Simulation summary

Experimentally, RbI (Fm-3m) has a volume of 49.47 Å³/atom (diffraction).
Task: estimate the DFT (PBEsol) result for CsCl-type rubidium iodide.
Answer: cell volume per atom 41.2 A^3/atom

Q: What does MACE-MPA-0 (machine-learned potential) give for Ta$_2$NbGe$_6$ (space group C222)?
A: The cell volume per atom is 16.2 A^3/atom.

Q: What does PBE+D3(BJ) give for HfSnSe$_4$ (space group Cm)?
A: The cell volume per atom is 25.3 A^3/atom.

When CsCl (Fm-3m) is measured, the volume is 43.24 Å³/atom (diffraction).
Task: estimate the CHGNet 0.3.0 (machine-learned potential) result for rocksalt cesium chloride (space group Fm$\bar{3}$m).
Answer: cell volume per atom 45.1 A^3/atom

Task: estimate the PET-OMat-S (machine-learned potential) result for VAu4 (space group I4/m).
Answer: cell volume per atom 17.1 A^3/atom

Task: estimate the MACE-MPA-0 (machine-learned potential) result for RuAl2Co (space group Fm-3m).
Answer: cell volume per atom 12.6 A^3/atom

When Ca3NBi (Pm-3m) is measured, the volume is 23.36 Å³/atom (diffraction).
Task: estimate the PET-OMAD-S+D3(BJ) (machine-learned potential) result for antiperovskite Ca$_3$NBi (space group Pm$\bar{3}$m).
Answer: cell volume per atom 21.7 A^3/atom

Q: What does r2SCAN meta-GGA give for In2NAs (space group Pmn21)?
A: The cell volume per atom is 21.1 A^3/atom.

Q: What does DFT (PBE) give for CoAl (space group R-3m)?
A: The cell volume per atom is 11.6 A^3/atom.

In the lab, CdSe (P63mc) shows a volume of 28.05 Å³/atom (diffraction).
Task: estimate the r2SCAN meta-GGA result for zincblende cadmium selenide (space group F$\bar{4}$3m).
Answer: cell volume per atom 28.8 A^3/atom

Task: estimate the r2SCAN+rVV10 result for Li$_6$MnCl$_8$ (space group Fm$\bar{3}$m).
Answer: cell volume per atom 17.7 A^3/atom

Task: estimate the DFT (PBE) result for LaYAl$_2$O$_6$ (space group P4/mmm).
Answer: cell volume per atom 10.7 A^3/atom